We ran r2SCAN+D3(BJ) on HgZnS2 (P63mc) and found that its lowest Γ-point phonon frequency excluding acoustic modes (imaginary reported as negative) is 24.17 1/cm. We ran PW91 on MoS$_{2}$Se$_{2}$Ta (P3m1) ((0001) in-plane biaxial strain of -4.5%) and found that its density of electronic states g(E) within roughly 0.2 eV on either side of the Fermi level is 0.496 states/eV per atom. When dhcp Al is calculated with DFT-PBE, the volume is 17 A^3/atom. Experiment gives Al (Fm-3m) a volume of 16.41 Å³/atom (diffraction). When B$_{4}$Fe$_{3}$Ni (Cm) (uniaxial [100] strain of +1%) is calculated with DFT-PBE, the calculated bandgap is 0.0 eV. We ran WC on rhombohedral BaO$_{3}$Ti (R3m) ((0001) in-plane biaxial strain of +2%) and found that its energy difference ΔE with respect to the unstrained lattice is 10.44 meV per atom and its average in-plane normal stress (+ tensile, − compressive) is 6.211 GPa. We ran DFT-HSE06 on wurtzite AlAs (P6$_{3}$mc) and found that its calculated bandgap is 2.4 eV. When AlAs (F-43m) is measured, the band gap is 2.16 eV (approximate). When VSnS4 (P-3m1) is calculated with PET-OMat-S (machine-learned potential) (remark: doubtful: it includes the strain energy of another functional's geometry), the formation energy is -0.5 eV atom⁻¹. We ran DFT-PBEsol on ZrSi2 (Cmcm) and found that its formation energy is -0.8 eV atom⁻¹. In the lab, it shows a formation enthalpy of -162 kJ/mol.